Calculations on K2MgNiSi2O7 (P312) with r2SCAN+U (remark: the magnetic order is undecided) yield a largest atom-resolved magnetic moment of 1.73 μB, a saturation magnetization of 0.16 T and an energy by which FM order is favored over the best competing order of 0.0 meV per magnetic atom.
Calculations on MnPo2 (P-3m1) with r2SCAN+rVV10 yield a largest atom-resolved magnetic moment of 3.86 μB, a saturation magnetization of 0.43 T, a magnitude of the spin polarisation of the Fermi-level density of states of 57 % and an energy by which FM order is favored over the best competing order of 98 meV per magnetic atom.
With r2SCAN meta-GGA, we obtain for perovskite SrCrO3 a largest atom-resolved magnetic moment of 1.59 μB, a saturation magnetization of 0.00 T, a magnitude of the spin polarisation of the Fermi-level density of states of 0.00 % and an energy by which FM order is favored over the best competing order of -79 meV per magnetic atom. Experimentally, SrCrO3 (tetragonal perovskite, P4/mmm) has an ordered moment of 0.8 μB (for Cr, minority tetragonal phase).
Calculations on GeIr2O6 (Cmmm) with r2SCAN meta-GGA yield a largest atom-resolved magnetic moment of 0.37 μB, a saturation magnetization of 0.00 T, a magnitude of the spin polarisation of the Fermi-level density of states of 0.00 % and an energy by which FM order is favored over the best competing order of -6 meV per magnetic atom.
With r2SCAN+rVV10, we obtain for PbAu7TcSb7F48 (P-1) (remark: the magnetic order is undecided) a largest atom-resolved magnetic moment of 1.67 μB, a saturation magnetization of 0.04 T and an energy by which FM order is favored over the best competing order of 0.0 meV per magnetic atom.
Calculations on V8Ru4Pd3 (I4/mmm) with r2SCAN meta-GGA (remark: the magnetic order is undecided) yield a largest atom-resolved magnetic moment of 1.40 μB, a saturation magnetization of 0.00 T, a magnitude of the spin polarisation of the Fermi-level density of states of 0.00 % and an energy by which FM order is favored over the best competing order of -0.7 meV per magnetic atom.
Calculations on KCr22S36 (P-1) with r2SCAN meta-GGA (remark: the magnetic order is undecided) yield a largest atom-resolved magnetic moment of 2.79 μB, a saturation magnetization of 0.55 T, a magnitude of the spin polarisation of the Fermi-level density of states of 100 % and an energy by which FM order is favored over the best competing order of -2 meV per magnetic atom.
With r2SCAN meta-GGA, we obtain for Fe5Al3 (Cmmm) a largest atom-resolved magnetic moment of 2.75 μB, a saturation magnetization of 1.44 T, a magnitude of the spin polarisation of the Fermi-level density of states of 34 % and an energy by which FM order is favored over the best competing order of 59 meV per magnetic atom.
Calculations on Cr2IrPt (Cmcm) with r2SCAN meta-GGA yield a largest atom-resolved magnetic moment of 2.74 μB, a saturation magnetization of 0.00 T, a magnitude of the spin polarisation of the Fermi-level density of states of 0.00 % and an energy by which FM order is favored over the best competing order of -381 meV per magnetic atom.
Calculations on Cr2FeC2 (Cmcm) with r2SCAN meta-GGA yield a largest atom-resolved magnetic moment of 1.94 μB, a saturation magnetization of 0.00 T, a magnitude of the spin polarisation of the Fermi-level density of states of 0.00 % and an energy by which FM order is favored over the best competing order of -36 meV per magnetic atom.
With r2SCAN meta-GGA, we obtain for NaGdCu8Mg2Si4Te4Se12 (Pm) (remark: the magnetic order is undecided) a largest atom-resolved magnetic moment of 6.98 μB, a saturation magnetization of 0.11 T and an energy by which FM order is favored over the best competing order of -1 meV per magnetic atom.
With r2SCAN meta-GGA, we obtain for BaRuO3 (P63/mmc) a largest atom-resolved magnetic moment of 0.67 μB, a saturation magnetization of 0.05 T and an energy by which FM order is favored over the best competing order of -13 meV per magnetic atom. As measured, BaRuO3 (3C cubic perovskite, Pm-3m) has a saturation moment per atom of 0.16 μB.